First-principles data

cubic AlGe2TaO6 (Fm-3m); PET-OMAD-S (machine-learned potential); V/N 11.2 Å^3/atom
cubic InGa3N4 (Pm-3m); DFT (PBEsol); V/N 10.3 Å^3/atom
monoclinic SnGeSSe3 (Pm), +0.8% isotropic strain within the (001) plane; PET-MAD-S 1.6+D3(BJ) (machine-learned potential); V/N 23.9 Å^3/atom
tetragonal Hf2Ta3Nb2C7 (I4mm); DFT (PBEsol); V/N 11.3 Å^3/atom
tetragonal LiMnAs (P4/nmm), -0.5% isotropic strain within the (001) plane; rSCAN; V/N 17.9 Å^3/atom; vs experiment: unstrained LiMnAs (P4/nmm): volume = 18.72 Å³/atom (diffraction)
orthorhombic CdCoO2 (Pmmm), at p = 4.5 GPa; DFT (PBE); V/N 11.6 Å^3/atom
LiSbTe2 (R-3m); PET-OMat-S (machine-learned potential); V/N 28.8 Å^3/atom
orthorhombic KTlCrO3 (Cmcm); PBE+U; V/N 18.8 Å^3/atom
Ba2SbI (P4/mmm), +2.4% biaxial strain in the (001) plane; DFT (PBE); V/N 47.2 Å^3/atom
trigonal InBP2 (P3m1); revPBE; V/N 18.7 Å^3/atom
hexagonal Ba3ZrRu2O9 (P63/mmc), -2.4% isotropic strain within the (0001) plane; DFT (PBEsol); V/N 13.2 Å^3/atom; vs experiment: unstrained Ba3ZrRu2O9 (P63/mmc): volume = 13.76 Å³/atom (diffraction)
orthorhombic InGa2P3 (Imm2), +2% isotropic strain within the (001) plane; GFN1-xTB (tight binding); V/N 23.8 Å^3/atom